Computed values

| formula | symmetry | system | lab value | theory | remark | result |
|---|---|---|---|---|---|---|
| CdGa4Se7 | C2/c | - | - | r2SCANh | - | calculated bandgap energy 1.0 eV |
| GaAl4AsSb4 | R3m | - | - | PET-OMAD-S (machine-learned potential) | - | K0 52 GPa |
| RuPdP | F-43m | - | - | PET-OMat-S (machine-learned potential) | without LO-TO splitting | highest-frequency Γ mode without LO–TO splitting 312 cm-1 |
| Sn3Se4 | C2/m | -1% (001) biaxial strain | - | r2SCAN | - | longest Se–X distance (X = first-shell neighbor) 3.024 Å; strain component in the direction normal to (001) 1.104 % |
| CuInSn2O6 | R3 | - | - | r2SCAN | - | electronic density of states near the Fermi level (within about 0.2 eV) 0.739 states/eV per atom |
| wurtzite-derived Mg2PN3 | - | +2.4% (100) biaxial strain | - | r2SCAN | - | average electron effective mass 0.38 m₀ |
| hexagonal Mn5Ge3 | P63/mcm | +1.2% (0001) biaxial strain | unstrained Mn5Ge3 (hexagonal D8_8 (Mn5Si3 type), P63/mcm): a = 7.184, c = 5.053 Å (300 K, diffraction) | PBEsol | - | unit-cell parameter a 7.107 Å; lattice parameter c 4.865 Å; D_calc 7.687 g/cm^3; ⟨dNN⟩ 2.441 Å; min. Mn–1NN distance 2.433 Å; longest Mn–X distance (X = first-shell neighbor) 3.022 Å |
| C14H14Cl2N2OCd | P-1 | - | a = 8.076, b = 9.357, c = 10.544 Å (single crystal, 293 K, single-crystal X-ray diffraction, on the paper's own axes) | HSE06+D3 | - | D_calc 1.781 g/cm^3; ⟨dNN⟩ 1.250 Å; unit-cell parameter a 7.883 Å; unit cell dimension b 9.257 Å; lattice parameter c 10.54 Å; average distance from the Cd site to its 4 nearest neighbors 2.356 Å |
| CdAl4Se7 | C2/c | - | - | HSE06 | - | calculated min. direct gap 1.838 eV |
| PbSnS2 | Amm2 | - | - | LDA | - | calculated min. direct gap 0.612 eV |
| CoPtCu5 | Cm | - | - | LDA | - | net spin moment 0.2 μB per atom |
| Mg2PbHg9S6Te6 | Cm | - | - | PET-OMAD-S (machine-learned potential) | - | K0 43 GPa |
| Rb2CaSe2O8 | R-3m | (0001) in-plane biaxial strain of -2.25%, no out-of-plane cell relaxation | - | vdW-DF-C09 | - | orientationally averaged effective hole mass (harmonic average) 4.481 m₀ |
| MoCo5Si4 | P4/mmm | - | - | MACE-MPA-0 (machine-learned potential) | - | V/N 11 Å3/atom |
| SiSe3 | P21/m | - | - | rev-vdW-DF2 | - | ΔHf -0.1 eV per atom |
| TiNiAl3 | P3m1 | fixed TiAgAl3 cell | - | HSE06 | - | electronic density of states near the Fermi level (within about 0.2 eV) 0.504 states/eV per atom |
| CClN | Pmmn | - | highest zone-centre phonon = 2210 cm⁻¹ (polycrystal, 78 K, Raman) | r2SCAN+D3(BJ) | without LO-TO splitting | highest-frequency Γ mode without LO–TO splitting 2265 cm-1 |
| Zr2CoGe | P21/m | +1% (010) biaxial strain | - | PET-OMat-S (machine-learned potential) | - | E_strained − E_unstrained 1.545 meV/atom; mean in-plane stress (negative in compression) 1.324 GPa |
| MnFe2MgN | P4/mmm | +2% biaxial strain in the (001) plane | - | MACE-MPA-0 (machine-learned potential) | - | V/N 12 Å3/atom |
| ScAuAl | P-62m | - | - | PBEsol | - | K0 117 GPa |
| Lu3O | P63/mcm | fixed Sc3O cell | - | PBEsol | - | calculated bandgap energy 0.0 eV |
| SrTaNO2 | Ima2 | - | - | r2SCAN | - | ΔHf -2.7 eV per atom |
| MnNi2 | P21/m | - | - | r2SCAN | doubtful: the cell isn't fully relaxed | V/N 11 Å3/atom |
| FeCu2Al4 | I4/mmm | - | - | OFR2 | doubtful: it includes the strain energy of another functional's geometry | ΔHf -0.2 eV per atom |
| CaC2 | P-1 | started as P-1 (form 2) | CaC2 (Pn-3m): volume = 15.68 Å³/atom (diffraction) | PET-MAD-S 1.6 (machine-learned potential) | doubtful | V/N 17 Å3/atom |
| LiPtSn | F-43m | - | - | PBEsol | - | lowest optical phonon frequency at Γ (imaginary shown as negative) 158.4 cm-1 |
| HfTiNi2Si2 | R3m | -1% (0001) biaxial strain | - | HSE06 | - | calculated bandgap energy 0.9 eV |
| RbLiAg2Se2 | C2/m | - | - | r2SCAN+D3(BJ)-ATM | without LO-TO splitting | highest-frequency Γ mode without LO–TO splitting 531 cm-1 |
| CaTiPb2O6 | F-43m | - | - | r2SCAN | - | onset of the high-absorption region (α ≥ 10/μm) 3.574 eV; reflectance at 589 nm 19.43 %; optical constant n at 589 nm 2.576; extinction coefficient at 589 nm 0.000; optical constant n at 193 nm 1.961; extinction coefficient at 193 nm 1.488 |
| C20H12N4S4 | C2/c | under 1 GPa | - | rVV10 | without LO-TO splitting | highest-frequency Γ mode without LO–TO splitting 3179 cm-1 |
| rock salt quicklime | Fm-3m | -3.6% (110) biaxial strain | unstrained CaO (Fm-3m): smallest direct gap = 7.08 eV (assigned to Γ though others put the least direct gap at X, at an unstated temperature) | HSE12 | - | calculated min. direct gap 6.042 eV; orientationally averaged effective hole mass (harmonic average) 0.850 m₀; E_strained − E_unstrained 30.17 meV/atom; mean in-plane stress (negative in compression) -10.24 GPa |
| C8H6BrN3O2 | P-1 | -1.2% (001) biaxial strain | unstrained C8H6BrN3O2 (P-1): volume = 11.27 Å³/atom (298 K, diffraction) | rVV10 | - | V/N 10 Å3/atom |